Calculations on CsPb2ScO6 (C2/m) with r2SCAN+rVV10 yield a magnetization M of 0.00 μB/atom.

Calculations on monoclinic FeNbO4 (P2/c) with DFT-r2SCAN yield an average volume per atom of 11.3 A^3/atom. In experiments on it, the volume is 10.82 Å³/atom (diffraction).

With DFT-r2SCAN, we obtain for TiMnPd2 (P4/mmm) a magnetization M of 0.70 μB/atom.

Calculations on Be5Ga2Te8 (I-4m2) with DFT-HSE06 yield a theoretical VBM–CBM gap of 1.09 eV.

Calculations on Cs2SrCaBi2 (P-4m2) with r2SCAN+rVV10 yield a density of 4.80 g/cc, a signed distance to the hull of all other phases (positive above) of 8 meV/atom and a cohesive energy per atom of 2.71 eV/atom.

With DFT-r2SCAN, we obtain for Sc2Ni3Be (P63/mmc) an average volume per atom of 13.1 A^3/atom.

With optB86b-vdW, we obtain for 1T-tin diselenide a density of 5.84 g/cc and a signed distance to the hull of all other phases (positive above) of -19 meV/atom. When SnSe2 (P-3m1) is measured, the density is 6.01 g/cm³ (trigonal).

With DFT-HSE06, we obtain for Na2Cu2PH (Pmmn) a theoretical VBM–CBM gap of 1.39 eV.

With PET-MAD, by classical dynamics at 300 K, we obtain for HfPtCu (Cmcm) (temperature: 1600) a coefficient of linear thermal expansion (CLTE) at 300 K from MD simulations using a universal machine-learning potential of 9.9 ×10⁻⁶ K⁻¹.

With DFT-r2SCAN, we obtain for HfTa4Si (P3m1) a formation energy of -0.05 eV/atom.

Calculations on SrFe2OS2 (Pmmn) with DFT-r2SCAN yield a maximum local magnetic moment of 2.93 Bohr magnetons, a Js of 0.00 T and an E(lowest non-FM order) − E(FM) of -75 meV per magnetic atom. Measurements on SrFe2OS2 (Pmmn) find an ordered moment of 3.31 μB (for Fe, 10 K, neutron powder diffraction).

Calculations on Ni3Hg2S2 (I213) with DFT-r2SCAN yield a formation energy of -0.20 eV/atom.

With r2SCANh, we obtain for sulvanite-type Cu3NbTe4 a theoretical VBM–CBM gap of 1.64 eV.

Calculations on europium carbodiimide (EuCN2) (R-3m) with DFT-r2SCAN yield a maximum local magnetic moment of 6.75 Bohr magnetons, a Js of 1.23 T, a spin polarization ratio at the Fermi energy (absolute value) of 100 % and an E(lowest non-FM order) − E(FM) of 6 meV per magnetic atom.

Calculations on NaYHg2O4 (C2/m) with DFT-r2SCAN yield a magnetization M of 0.00 μB/atom.

Calculations on cubic aluminum phosphide with r2SCAN+rVV10 yield a density of 2.35 g/cc, a signed distance to the hull of all other phases (positive above) of -561 meV/atom and a cohesive energy per atom of 4.37 eV/atom. In experiments on it, the density is 2.4 g/cm³ (cubic, 300 K) and the cohesive energy is 193 kcal/mol (four-coordinate structure).

With r2SCAN+U, we obtain for MnSbF8 (C2/c) (remark: the magnetic order is undecided) a magnetization M of 0.00 μB/atom.

Calculations on potassium metaantimonate (KSbO3) (Fd-3m) with derived from G0W0@HSE06 yield a G₀W₀ quasiparticle gap opening relative to HSE06 of 1.24 eV.

Calculations on BaPbZr2O6 (R3) with DFT-PBE yield a density of 6.90 g/cc, a signed distance to the hull of all other phases (positive above) of 14 meV/atom and a cohesive energy per atom of 6.47 eV/atom.

Calculations on TaReB (P-62m) with DFT-PBE yield a formation energy of -0.55 eV/atom.

Calculations on LaTe (Pm-3m) with r2SCAN+rVV10 yield an average volume per atom of 30.5 A^3/atom. In experiments on LaTe (Fm-3m), the volume is 32.91 Å³/atom (diffraction).

With DFT-PBE, we obtain for CePd6Bi (Fm-3m) an average volume per atom of 17.9 A^3/atom.

With DFT-r2SCAN, we obtain for Cr2Al (I4/mmm) a K0 of 119 GPa.

Calculations on hafnium oxysulfide (HfOS) (P4/nmm) with DFT-PBE yield a formation energy of -2.46 eV/atom.